{"formula": "L10 FeNi", "sg": "P4/mmm", "xc": "DFT-LDA", "average volume per atom [Å^3/atom]": 10.3, "expt.": "volume 11.49 Å³/atom (diffraction)"}
{"formula": "(001) Ba2Ag2S2Se surface", "sg": "C2/m, no. 12", "case": "d_slab = 11.9 Å", "xc": "DFT (PBEsol)", "ionization potential (IP) [eV]": 4.30}
{"formula": "Ti3Nb", "sg": "Amm2", "case": "(010) surface, 7.9 Å film", "xc": "vdW-DF-cx", "remark": "doubtful: it includes the strain energy of another functional's geometry", "surface formation energy [J/m2]": 2.27}
{"formula": "Ba3Sc2O7", "sg": "I4/mmm, no. 139", "case": "neutral Ba self-interstitial (Ba_i), 24 atoms per supercell, pure elements as reference", "xc": "MACE-MPA-0 (machine-learned potential)", "E_form [eV]": -2.10}
{"formula": "Zr2TiGe2", "sg": "P4/mbm", "case": "(100) surface, 10.4 Å film", "xc": "HSE06 hybrid DFT", "E_vac − E_F [eV]": 3.46}
{"formula": "Zr5Ge4", "sg": "P6_3/mcm, no. 193", "case": "neutral H interstitial defect (H_i), Zr-rich case, periodic cell with 36 atoms", "xc": "optPBE-vdW", "remark": "doubtful: it includes the strain energy of another functional's geometry", "E_form [eV]": 0.07}
{"formula": "KRhSe2", "sg": "P-3m1, no. 164", "xc": "HISS+SOC", "calculated band gap E_g [eV]": 1.99}
{"formula": "cotunnite-type CaH2", "xc": "DFT (PBEsol)", "electron band mass [m0]": 0.70}
{"formula": "Sc2In3AlN6", "sg": "P31m", "case": "As substituting for N (next to 3 In and 1 Sc), 1 in 18", "xc": "r2SCAN meta-GGA", "unit-cell parameter a [Å]": 6.091, "unit-cell parameter c [Å]": 5.514, "average of the 4 shortest interatomic distances from the doping site [Å]": 2.483, "relative change in volume per atom [%]": 3.498}
{"formula": "(0001) YF3 surface", "sg": "P-3c1, no. 165", "case": "d_slab = 3.5 Å", "xc": "r2SCAN+SOC", "ionization potential (IP) [eV]": 8.96}
{"formula": "SrAgO2", "sg": "C2/m, no. 12", "xc": "N12-SX", "calculated band gap E_g [eV]": 1.60}
{"formula": "Fe3Ni", "sg": "Immm, no. 71", "xc": "DFT (PBEsol)", "calculated band gap E_g [eV]": 0.00}
{"formula": "Nb2FePtSn2", "sg": "I-42d", "case": "neutral Nb-on-Fe antisite, 24-atom cell, from the pure elements", "xc": "vdW-DF-cx", "remark": "doubtful: it includes the strain energy of another functional's geometry", "E_form [eV]": 3.83}
{"formula": "Sr2CaAl9", "sg": "R-3m, no. 166", "case": "neutral Al-site vacancy (VAl) (site 3 of 3), 48 atoms per supercell, pure elements as reference", "xc": "TPSS", "remark": "doubtful: it includes the strain energy of another functional's geometry", "E_form [eV]": 1.02}
{"formula": "(10-10) Ni5Al surface", "sg": "P-62m, no. 189", "case": "d_slab = 11.2 Å", "xc": "PBEsol+DMFT", "calculated band gap E_g [eV]": 0.00}
{"formula": "(001) RbSrCl3 surface", "sg": "Pnma, no. 62", "case": "d_slab = 7.6 Å", "xc": "PET-OMat-S (machine-learned potential)", "surface formation energy [J/m2]": 0.22}
{"formula": "RbLiCrO4", "sg": "P31c, no. 159", "case": "F incorporated on the O sublattice (FO) (5-fold site), doped with 12.5% fluorine", "xc": "r2SCAN meta-GGA", "unit-cell parameter a [Å]": 5.416, "unit-cell parameter c [Å]": 9.123, "mean nearest-neighbor distance d_NN of the dopant site [Å]": 1.824, "relative change in volume per atom [%]": 1.201}
{"formula": "TaNb2N3", "sg": "Imm2", "case": "W substituting for Nb (site 2 of 2), 1 in 8", "xc": "r2SCAN+D3(BJ)", "substitutional energy [eV]": 1.85}
{"formula": "Hf6ReW2Pt3", "sg": "Cmmm, no. 65", "xc": "HSEsol", "average DOS within approximately ±0.4 eV of the Fermi level [states/eV per atom]": 0.458, "alloy formation enthalpy from the P4/mmm parent compounds Hf2RePt and Hf2WPt [meV atom⁻¹]": 4.077}
{"formula": "Pd8Te7Cl", "sg": "P-3m1, no. 164", "case": "distant pair", "xc": "HSE06 hybrid DFT", "remark": "doubtful: it includes the strain energy of another functional's geometry", "defect–defect interaction energy (negative if attractive) [eV]": -0.047}
{"formula": "CuB2C8N8", "sg": "C2/m, no. 12", "xc": "SOGGA", "net spin moment [μB/atom]": 0.05}
{"formula": "Pb3SnSe2Te2", "sg": "P4mm, no. 99", "case": "neutral antisite Sn on the Pb sublattice (SnPb) (site 2 of 3), 32 atoms per supercell, pure elements as reference", "xc": "TM", "remark": "doubtful: it includes the strain energy of another functional's geometry", "E_form [eV]": 0.28}
{"formula": "SrMg2SnSi", "sg": "I4mm, no. 107", "xc": "DFT (PBEsol)", "softest optical mode frequency at q = 0 (negative if unstable) [cm⁻¹]": 72.71}
{"formula": "ordered Cs0.5Na0.5C", "sg": "Pbcm, no. 57", "case": "Si incorporated on the C sublattice (SiC) (5-fold site), 1 out of 16", "xc": "DFT (PBEsol)", "substitutional energy [eV]": 1.16}
{"formula": "Sr6ZrO8", "sg": "Fm-3m, no. 225", "xc": "DFT (PBEsol)", "low-frequency dielectric constant": 14.8}
{"formula": "(010) Sc2Ga3AlN6 surface", "sg": "Cmmm, no. 65", "case": "d_slab = 12.8 Å", "xc": "DFT (PBEsol)", "ionization potential (IP) [eV]": 3.79}
{"formula": "(110) ordered Hf0.8Zr0.2Co surface", "sg": "P4/mmm, no. 123", "case": "d_slab = 8.8 Å", "xc": "HSE06 hybrid DFT", "net spin moment [μB/atom]": 0.36}
{"formula": "Ga4P2AsSb", "sg": "P222_1, no. 17", "case": "N incorporated on the P sublattice (NP) (site 1 of 2), 1 out of 8", "xc": "HSE06 hybrid DFT", "remark": "doubtful", "calculated widest gap in the density of states around E_F [eV]": 0.373}
{"formula": "WCo4Al", "sg": "P-3m1, no. 164", "xc": "DFT (PBEsol)", "average DOS within approximately ±0.4 eV of the Fermi level [states/eV per atom]": 1.323, "spin polarization ratio near the Fermi energy [%]": -5.22, "modulus of rigidity (Hill average) [GPa]": 101.7, "VRH-averaged elastic modulus E [GPa]": 269.5, "elastic stiffness c11 [GPa]": 437.7, "elastic stiffness c12 [GPa]": 174.7}
{"formula": "ordered In0.75Ga0.25N", "sg": "Cm, no. 8", "xc": "HSE06 hybrid DFT", "calculated widest gap in the density of states around E_F [eV]": 1.061, "calculated highest occupied to lowest unoccupied eigenvalue gap [eV]": 1.061}
{"formula": "(100) HfGaAl surface", "sg": "P4/nmm, no. 129", "case": "d_slab = 9.6 Å", "xc": "DFT (PBEsol)", "E_vac − E_F [eV]": 4.26}
{"formula": "YAlSi", "sg": "I41md", "case": "neutral Si-on-Al antisite, 30-atom cell", "xc": "HISS", "average DOS within approximately ±0.4 eV of the Fermi level [states/eV per atom]": 0.250}